{"formula": "OsGa3", "sg": "P42/mnm", "case": "at 9 GPa", "xc": "r2SCAN", "theoretical band gap [eV]": 0.8}
{"formula": "L12 Mn3Ge", "sg": "Pm-3m", "case": "-2% biaxial strain in the (001) plane", "xc": "HSE06", "remark": "doubtful", "volume [Å³ per atom]": 16}
{"formula": "tetragonal NbAsO5", "sg": "P4/n", "xc": "r2SCAN", "remark": "without LO-TO splitting", "highest zone-center phonon frequency [cm⁻¹]": 980}
{"formula": "monoclinic ordered Mg0.25Cd0.25Zn0.5Te0.5S0.5", "sg": "P2", "xc": "r2SCAN", "hole mass (harmonic mean over directions) [m_e]": 0.349, "highest zone-centre vibration of the computed cell [cm⁻¹]": 316.1, "energy of mixing from MgCdZn2S4 and MgCdZn2Te4 in the P-42m structure [meV/atom]": 53.43}
{"formula": "orthorhombic ordered Si0.5Ge0.25Sn0.25", "sg": "Pmm2", "xc": "HSE06", "volume [Å³ per atom]": 24}
{"formula": "cubic Ce3GaN", "sg": "Pm-3m", "xc": "MACE-MPA-0 (machine-learned potential)", "remark": "without LO-TO splitting", "highest zone-center phonon frequency [cm⁻¹]": 333}
{"formula": "L1₂-ordered Pt3Ag", "case": "uniaxial [110] strain of +1%", "xc": "r2SCAN", "density [g/cm³]": 18.36, "mean distance to the nearest neighbour [Å]": 2.803, "shortest distance from Ag to its first shell of neighbours [Å]": 2.803, "longest distance from Ag to its first shell of neighbours [Å]": 2.834, "mean transverse strain [%]": -0.367}
{"formula": "tetragonal Bi2O2Se", "sg": "I4/mmm", "xc": "SCAN", "volume [Å³ per atom]": 19, "expt.": "volume 18.49 Å³/atom (diffraction)"}